Calculated properties

[hybrid DFT (HSE06)] Mg5ZnO6 [C2/m]: κ_L along the highest-κ_L direction (BTE, HSE06, 300 K) = 18.46 W m-1 K-1
[hybrid DFT (HSE06)] As₂K₂Pd [Cmcm, orthorhombic], temperature: 300: κ_L along the highest-κ_L direction (BTE, HSE06, 300 K) = 0.84 W m-1 K-1, HSE06-BTE average κ_lat at 300 K with no isotope scattering = 0.69 W m-1 K-1, 4ph share of the total scattering rate of heat-carrying phonons at 300 K (HSE06 phonon BTE) = 14.5 %, MFP below which phonons contribute 50% of κ_lat at 300 K (HSE06, BTE) = 11.1 nm, a-axis lattice thermal conductivity at 300 K (BTE, HSE06) = 0.61 W m-1 K-1, bb component of the lattice thermal conductivity tensor at 300 K (BTE with HSE06 force constants) = 0.63 W m-1 K-1
[hybrid DFT (HSE06)] ErZn3P3 [P63/mmc]: κ_L along the highest-κ_L direction (BTE, HSE06, 300 K) = 4.90 W m-1 K-1
[hybrid DFT (HSE06)] calcite-type aluminum orthoborate, temperature: 300: κ_L along the highest-κ_L direction (BTE, HSE06, 300 K) = 42.97 W m-1 K-1, HSE06-BTE average κ_lat at 300 K with no isotope scattering = 42.77 W m-1 K-1, 4ph share of the total scattering rate of heat-carrying phonons at 300 K (HSE06 phonon BTE) = 3.3 %, MFP below which phonons contribute 50% of κ_lat at 300 K (HSE06, BTE) = 35.5 nm, a-axis lattice thermal conductivity at 300 K (BTE, HSE06) = 42.97 W m-1 K-1, bb component of the lattice thermal conductivity tensor at 300 K (BTE with HSE06 force constants) = 42.97 W m-1 K-1
[hybrid DFT (HSE06)] Se₂Yb [I4/mcm, tetragonal], temperature: 300: κ_L along the highest-κ_L direction (BTE, HSE06, 300 K) = 2.64 W m-1 K-1, HSE06-BTE average κ_lat at 300 K with no isotope scattering = 2.57 W m-1 K-1, 4ph share of the total scattering rate of heat-carrying phonons at 300 K (HSE06 phonon BTE) = 7.9 %, MFP below which phonons contribute 50% of κ_lat at 300 K (HSE06, BTE) = 13.2 nm, a-axis lattice thermal conductivity at 300 K (BTE, HSE06) = 2.64 W m-1 K-1, bb component of the lattice thermal conductivity tensor at 300 K (BTE with HSE06 force constants) = 2.64 W m-1 K-1
[hybrid DFT (HSE06)] Bi2NiMnO6 [C2/c], temperature: 300 (remark: without scattering by spins): κ_L along the highest-κ_L direction (BTE, HSE06, 300 K) = 2.38 W m-1 K-1, HSE06-BTE average κ_lat at 300 K with no isotope scattering = 2.35 W m-1 K-1, a-axis lattice thermal conductivity at 300 K (BTE, HSE06) = 2.36 W m-1 K-1, bb component of the lattice thermal conductivity tensor at 300 K (BTE with HSE06 force constants) = 2.38 W m-1 K-1, phonon thermal conductivity along c at 300 K from Boltzmann transport calculations with the HSE06 hybrid functional = 2.31 W m-1 K-1
[hybrid DFT (HSE06)] CaO₃ [Aea2, orthorhombic], temperature: 300: κ_L along the highest-κ_L direction (BTE, HSE06, 300 K) = 3.28 W m-1 K-1, HSE06-BTE average κ_lat at 300 K with no isotope scattering = 3.15 W m-1 K-1, 4ph share of the total scattering rate of heat-carrying phonons at 300 K (HSE06 phonon BTE) = 38.3 %, MFP below which phonons contribute 50% of κ_lat at 300 K (HSE06, BTE) = 10.0 nm, a-axis lattice thermal conductivity at 300 K (BTE, HSE06) = 3.07 W m-1 K-1, bb component of the lattice thermal conductivity tensor at 300 K (BTE with HSE06 force constants) = 3.28 W m-1 K-1
[hybrid DFT (HSE06)] BiBO3 [P21/c]: κ_L along the highest-κ_L direction (BTE, HSE06, 300 K) = 2.35 W m-1 K-1
[hybrid DFT (HSE06)] Rb₄Te₄Zr [P4₂/nmc, tetragonal]: κ_L along the highest-κ_L direction (BTE, HSE06, 300 K) = 0.35 W m-1 K-1
[hybrid DFT (HSE06)] AsCa₂NZn [Fmmm, orthorhombic], temperature: 300, grain: 50 (remark: without scattering by electrons, k-mesh untested; metallic, and in good metals electrons carry most of the heat; the lattice part leaves out scattering by electrons, so may be too high): κ_L along the highest-κ_L direction (BTE, HSE06, 300 K) = 2.57 W m-1 K-1, HSE06-BTE average κ_lat at 300 K with no isotope scattering = 2.48 W m-1 K-1, a-axis lattice thermal conductivity at 300 K (BTE, HSE06) = 2.44 W m-1 K-1, bb component of the lattice thermal conductivity tensor at 300 K (BTE with HSE06 force constants) = 2.34 W m-1 K-1, phonon thermal conductivity along c at 300 K from Boltzmann transport calculations with the HSE06 hybrid functional = 2.57 W m-1 K-1
[hybrid DFT (HSE06)] α-zinc orthovanadate, temperature: 300: κ_L along the highest-κ_L direction (BTE, HSE06, 300 K) = 2.82 W m-1 K-1, HSE06-BTE average κ_lat at 300 K with no isotope scattering = 2.42 W m-1 K-1, 4ph share of the total scattering rate of heat-carrying phonons at 300 K (HSE06 phonon BTE) = 11.7 %, MFP below which phonons contribute 50% of κ_lat at 300 K (HSE06, BTE) = 19.5 nm, a-axis lattice thermal conductivity at 300 K (BTE, HSE06) = 2.07 W m-1 K-1, bb component of the lattice thermal conductivity tensor at 300 K (BTE with HSE06 force constants) = 2.34 W m-1 K-1
[hybrid DFT (HSE06)] chalcopyrite copper indium telluride, temperature: 300: κ_L along the highest-κ_L direction (BTE, HSE06, 300 K) = 7.01 W m-1 K-1, HSE06-BTE average κ_lat at 300 K with no isotope scattering = 6.94 W m-1 K-1, 4ph share of the total scattering rate of heat-carrying phonons at 300 K (HSE06 phonon BTE) = 16.2 %, MFP below which phonons contribute 50% of κ_lat at 300 K (HSE06, BTE) = 127.4 nm, a-axis lattice thermal conductivity at 300 K (BTE, HSE06) = 6.80 W m-1 K-1, bb component of the lattice thermal conductivity tensor at 300 K (BTE with HSE06 force constants) = 6.80 W m-1 K-1; vs lab value: thermal conductivity 5.5 W/(m K) (polycrystal, 300 K)
[hybrid DFT (HSE06)] Nd2Pt2O7 [Fd-3m]: κ_L along the highest-κ_L direction (BTE, HSE06, 300 K) = 14.25 W m-1 K-1
[hybrid DFT (HSE06)] BCuSeTe [Cc, monoclinic]: κ_L along the highest-κ_L direction (BTE, HSE06, 300 K) = 7.62 W m-1 K-1
[hybrid DFT (HSE06)] Mn2Ge3O8 [C2/m], temperature: 300 (remark: without scattering by spins): κ_L along the highest-κ_L direction (BTE, HSE06, 300 K) = 13.55 W m-1 K-1, HSE06-BTE average κ_lat at 300 K with no isotope scattering = 10.84 W m-1 K-1, a-axis lattice thermal conductivity at 300 K (BTE, HSE06) = 9.15 W m-1 K-1, bb component of the lattice thermal conductivity tensor at 300 K (BTE with HSE06 force constants) = 10.67 W m-1 K-1, phonon thermal conductivity along c at 300 K from Boltzmann transport calculations with the HSE06 hybrid functional = 13.44 W m-1 K-1
[hybrid DFT (HSE06)] zinc-blende ZnO: κ_L along the highest-κ_L direction (BTE, HSE06, 300 K) = 59.58 W m-1 K-1, Δκ_L/κ_L from natural to isotopically pure composition (HSE06, 300 K) = 12.2 %